Computed values

MnFe2Pd3Ni6 in Pm, +1.5% uniaxial strain along [001]
functional: DFT (PBEsol)
distance from Pd to its farthest first-shell neighbor: 2.710 Å
mean lateral strain ε_lat: -0.480 %

ordered In₀.₄Al₀.₆N in R3̄m, (0001) biaxial strain, ε = +1.2%
functional: PET-OMAD-S (machine-learned potential)
V/N: 10.2 Å³/atom

Ti₃Zn in Pm3̄m, same cell size and shape as Ti₃Au
functional: DFT (PBE)
Poisson's ratio (Voigt–Reuss–Hill average): 0.284
speed of sound (longitudinal, polycrystalline): 5.565 km s⁻¹
S-wave velocity of the polycrystalline material: 3.056 km s⁻¹
elastic Debye temperature θ_D: 395.5 K

CdI2-type titanium(II) bromide in P3̄m1, same cell size and shape as TiTe₂
functional: r2SCAN+rVV10
density of electronic states g(E) within roughly 0.2 eV on either side of the Fermi level: 1.119 states/eV per atom
Fermi-surface average of v_F: 2.325 10⁵ m/s

HfNbTi2O8 in Cmm2, -1% uniaxial strain along [100]
functional: DFT (PBEsol)
net magnetic moment μ: 0.07 μB per atom

ordered Sn₀.₅Ge₀.₅Se in R3̄m, sheared by +3.6% between the [112̄0] and [11̄00] axes
functional: DFT (PBE)
nearest-neighbor distance averaged over all atoms: 2.863 Å
shortest Sn–X distance (X in the first shell): 2.970 Å
distance from Sn to its farthest first-shell neighbor: 3.027 Å

HfNb₃N₄ in Pmm2
functional: PET-MAD-S 1.6 (machine-learned potential)
V/N: 10.9 Å³/atom

strontium aluminum tantalate in P4/mmm
functional: DFT (PBEsol)
remark: doubtful
m_h* (harmonic average over directions): 1.226 mₑ

CSi₇ in Cm, (001) biaxial strain, ε = +0.75%
functional: DFT (PBEsol)
calculated E_gap: 0.00 eV

YSc₂InN₄ in P4mm, (001) biaxial strain, ε = -1.5%
functional: GW (G0W0@PBE)
calculated E_gap: 1.24 eV

GdNi2 in Fd-3m
functional: r2SCAN meta-GGA
density of electronic states g(E) within roughly 0.2 eV on either side of the Fermi level: 0.429 states/eV per atom
maximum site-projected spin moment: 6.823 Bohr magnetons

ordered Si₂.₅Ge₀.₅C₂ in Imm2, (001) biaxial strain, ε = -1.5%
functional: PET-OMat-S (machine-learned potential)
V/N: 11.8 Å³/atom

vanadium trioxide in R3̄m, 2 GPa
functional: DFT (PBEsol)
V/N: 17.2 Å³/atom
experiment: V2O3 (R-3c) at ambient pressure: volume = 9.91 Å³/atom (diffraction)

MgPd₆Au in P4/mmm, (110) biaxial strain, ε = +4.5%
functional: rSCAN
calculated E_gap: 0.00 eV

Hf₂ZrCN₂ in P3̄m1, +1% [0001] uniaxial strain
functional: PET-OMat-S (machine-learned potential)
strain energy: 1.212 meV per atom
uniaxial stress (tension positive): 3.192 GPa

ScGaN2 in Cm
functional: SevenNet-0 (machine-learned potential)
V/N: 13.1 Å³/atom